Computed values

compound & symmetry & case & functional & remark & result & expt. \\
\hline
Se$_{2}$TaTe$_{2}$W & P3m1 & -0.75% biaxial strain in the (0001) plane & PBE+D3(BJ) & - & atomic volume 22.3 Å³ per atom & - \\
ordered Al$_{0.5}$Ga$_{0.5}$N & P4/mmm & +0.5% uniaxial strain along [110] & PBEsol & - & static ε$_{r}$ 31.0 & - \\
rock salt CZr & - & - & PBE & - & elastic stiffness constant C$_{44}$ 153.6 GPa; Poisson's ratio (Hill) 0.205; isotropic aggregate V$_{P}$ 8.198 km s⁻¹; transverse acoustic velocity v$_{T}$ in polycrystalline form 4.992 km s⁻¹; elastic Debye temperature θ$_{D}$ 697.0 K & C44 = 160 GPa (roughly, at room temperature, from phonon dispersion curves), Poisson's ratio = 0.196 (cubic, 293 K, polycrystal average from single-crystal data), longitudinal speed of sound = 8.24 km/s (298 K), Debye temperature = 690 K (NaCl type, from elastic constants) \\
Si2GeO6 & C222 & at 2.5 GPa & rigid-ion Morse (force field) & - & atomic volume 14.6 Å³ per atom & - \\
HfSTe & P$\bar{6}$m2 & - & PBE+D3(BJ) & - & atomic volume 24.5 Å³ per atom & - \\
2H-CuO$_{2}$Sc & P6$_{3}$/mmc & -3% biaxial strain in the (0001) plane, other dimensions held & GLLB-SC & - & m$_{e}$* 0.75 m_e & - \\
half-Heusler ErNiSb & F-43m & -0.75% biaxial strain in the (001) plane & MACE-MPA-0 (machine-learned potential) & - & atomic volume 20.9 Å³ per atom & unstrained ErNiSb (F-43m): volume = 20.55 Å³/atom (diffraction) \\
ordered PbSe$_{0.5}$Te$_{0.5}$ & R$\bar{3}$m & - & PBE & doubtful & m$_{e}$* 0.13 m_e & - \\
O$_{10}$Ti$_{5}$V & Amm2 & - & LDA & - & magnetic moment per atom 0.11 μB/atom & - \\
AlLaSi & I4$_{1}$md & - & PET-OMat-S (machine-learned potential) & - & atomic volume 22.9 Å³ per atom & - \\
MgHgCl4 & P-4m2 & - & PBE+D3(BJ) & doubtful & a-axis lattice constant 4.078 Å; cell length c 9.588 Å & - \\
Hf2ZrS6 & C2/m & +3% biaxial strain in the (001) plane, other dimensions held & PBE+D3(BJ) & doubtful & m$_{e}$* 0.77 m_e & - \\
RbBiO3 & Pm-3m & - & PET-OMat-S (machine-learned potential) & - & G$_{VRH}$ 64.24 GPa; isotropic Young's modulus in the Voigt–Reuss–Hill (VRH) scheme 152.9 GPa; elastic stiffness constant C$_{11}$ 206.3 GPa; elastic stiffness constant C$_{12}$ 20.11 GPa; elastic stiffness constant C$_{44}$ 49.93 GPa; Poisson's ratio (Hill) 0.190 & - \\
BrPRu$_{2}$S$_{2}$ & P2$_{1}$ & +2.25% biaxial strain in the (001) plane, other dimensions held & LDA & - & avg. in-plane stress (+ = tension) 8.515 GPa & - \\
O$_{4}$WZn & I4$_{1}$/a & - & LDA & doubtful: it includes the strain energy of another functional's geometry & formation energy -2.07 eV/atom & O4WZn (P2/c): formation enthalpy = -293 kcal/mol (298 K) \\
SnGeS4 & - & sheet, -2% uniaxial strain in its plane, at right angles to a shortest lattice vector & PBE & - & theoretical E$_{g}$^dir 1.008 eV & - \\
ordered MnS$_{0.5}$Se$_{0.5}$ & R$\bar{3}$m & no spin & r2SCAN & - & near-Fermi-level density of states (DOS, window half-width ≈ 0.4 eV) 0.942 states/eV per atom & - \\
Ba4CaZr5O15 & Cmmm & -1% uniaxial strain along [001] & PET-OMat-S (machine-learned potential) & - & E$_{strained}$ − E$_{unstrained}$ 1.252 meV per atom; uniaxial stress (tension positive) -2.699 GPa & - \\
Ba$_{4}$Hf$_{3}$O$_{12}$V & P4/mmm & - & PBE+U & - & formation energy -3.58 eV/atom & - \\
Ti3VO8 & Cm & -1.5% biaxial strain in the (001) plane & PBE & - & a-axis lattice constant 12.10 Å; b 3.706 Å; cell length c 6.678 Å; mass density 3.736 g cm⁻³; average nearest-neighbor distance 1.836 Å; minimum first-shell coordination distance d$_{min}$ of V 1.664 Å & - \\
ordered Mg$_{0.25}$Zn$_{0.75}$O & P3m1 & +1.5% uniaxial strain along [0001] & PET-OMAD-S (machine-learned potential) & - & E$_{strained}$ − E$_{unstrained}$ 1.170 meV per atom; uniaxial stress (tension positive) 2.151 GPa & - \\
GeHfO$_{8}$Si$_{2}$ & I$\bar{4}$m2 & - & PBEsol & - & lowest Γ-point phonon frequency excluding acoustic modes (imaginary reported as negative) -68.65 cm^-1; orientationally averaged electronic relative permittivity ε$_{r}$,∞ 4.377 & - \\
Ge$_{3}$Si$_{8}$Sn & P3m1 & +1% uniaxial strain along [0001] & PBE & - & E$_{strained}$ − E$_{unstrained}$ 1.029 meV per atom; uniaxial stress (tension positive) 1.518 GPa & - \\
O$_{3}$SnSr & Pm$\bar{3}$m & at 10 GPa & PET-OMat-S (machine-learned potential) & - & atomic volume 13.1 Å³ per atom & O3SnSr (Pnma) at ambient pressure: volume = 13.13 Å³/atom (diffraction) \\